{"compound": "TiO2", "space_group": "P3121", "experimental value": "TiO2 (anatase, I41/amd): band gap 3.2 eV", "method": "PBE0", "calculated max. energy gap near E_F [eV]": 5.725, "calculated highest occupied to lowest unoccupied eigenvalue gap [eV]": 5.725}
{"compound": "GaAl3N4", "space_group": "Cm", "system": "under -2.25% of biaxial strain in the (001) plane ({10-11} on the underlying hexagonal axes)", "experimental value": "Al0.75Ga0.25N (alloy, wurtzite, P63mc): band gap 5.25 eV (film, 300 K, deep-UV photoluminescence)", "method": "PBEsol", "calculated max. energy gap near E_F [eV]": 3.609, "calculated highest occupied to lowest unoccupied eigenvalue gap [eV]": 3.609}
{"compound": "α-Li3N", "system": "C_N defect, 1-in-8 doping, with +1% equibiaxial strain parallel to (0001)", "experimental value": "undoped Li3N (hexagonal alpha-Li3N, P6/mmm): band gap 2.18 eV (single crystal, optical measurement)", "method": "PBE", "calculated max. energy gap near E_F [eV]": 0.561, "calculated highest occupied to lowest unoccupied eigenvalue gap [eV]": 0.000}
{"compound": "SiGeO4", "space_group": "Cmmm", "system": "neutral Si-on-Ge antisite, under -2.25% of biaxial strain in the (001) plane ({001} on the underlying tetragonal axes), 24-atom cell", "method": "rSCAN", "calculated max. energy gap near E_F [eV]": 4.148, "calculated highest occupied to lowest unoccupied eigenvalue gap [eV]": 4.148}
{"compound": "WO3", "space_group": "P-421m", "system": "Ta_W defect, doped with 12.5% tantalum", "experimental value": "undoped WO3 (phase not stated): band gap 2.8 eV (indirect, approximate)", "method": "revPBE", "remark": "doubtful: the cells may differ in a second way, such as a distortion that only some of them made, so their differences needn't come from the stated change", "calculated max. energy gap near E_F [eV]": 1.536}
{"compound": "LiLaTi2O6", "space_group": "Pmm2", "system": "Hf_Ti defect, 1 in every 8 substituted", "method": "BLYP", "calculated max. energy gap near E_F [eV]": 2.244, "calculated highest occupied to lowest unoccupied eigenvalue gap [eV]": 2.244}
{"compound": "MoF3", "space_group": "R-3c", "experimental value": "ordered moment 3 μB (rhombohedral VF3 type, for Mo, approximate, neutron diffraction)", "method": "HSE06@PBE", "calculated max. energy gap near E_F [eV]": 3.821, "calculated highest occupied to lowest unoccupied eigenvalue gap [eV]": 3.821, "largest single-site spin moment (m_max) [Bohr magnetons]": 2.346}
{"compound": "CuP2", "space_group": "P21/c", "system": "neutral Cu_i defect, 24-atom supercell", "experimental value": "undoped CuP2 (P21/c): band gap 1.51 eV (optical absorption edge at room temperature)", "method": "r²SCAN", "calculated max. energy gap near E_F [eV]": 0.569, "calculated highest occupied to lowest unoccupied eigenvalue gap [eV]": 0.000}
{"compound": "β-Si3N4", "system": "C_N defect (site 2 of 2), 1 in every 16 substituted", "experimental value": "undoped Si3N4 (amorphous): band gap 5.0 eV (stoichiometric)", "method": "LDA", "remark": "doubtful: the moment doesn't fit the electron count, so bands are partly filled on this k-mesh", "calculated max. energy gap near E_F [eV]": 2.926, "calculated highest occupied to lowest unoccupied eigenvalue gap [eV]": 0.000}
{"compound": "Si-I", "experimental value": "band gap 1.12 eV (diamond structure)", "method": "LDA", "calculated max. energy gap near E_F [eV]": 0.501, "calculated highest occupied to lowest unoccupied eigenvalue gap [eV]": 0.501}
{"compound": "Na2H6SeSO10", "space_group": "P1", "system": "K_Na defect (site 1 of 2), 1 in every 4 substituted", "method": "LDA", "calculated max. energy gap near E_F [eV]": 3.982, "calculated highest occupied to lowest unoccupied eigenvalue gap [eV]": 3.982}
{"compound": "SiGe", "space_group": "P3m1", "experimental value": "Si0.5Ge0.5 (alloy, amorphous): optical gap 1.43 eV (film, hydrogenated a-Si,Ge:H, about 50 at.% Ge, magnetron sputtered, Tauc plot)", "method": "rSCAN", "calculated max. energy gap near E_F [eV]": 0.567, "calculated highest occupied to lowest unoccupied eigenvalue gap [eV]": 0.567}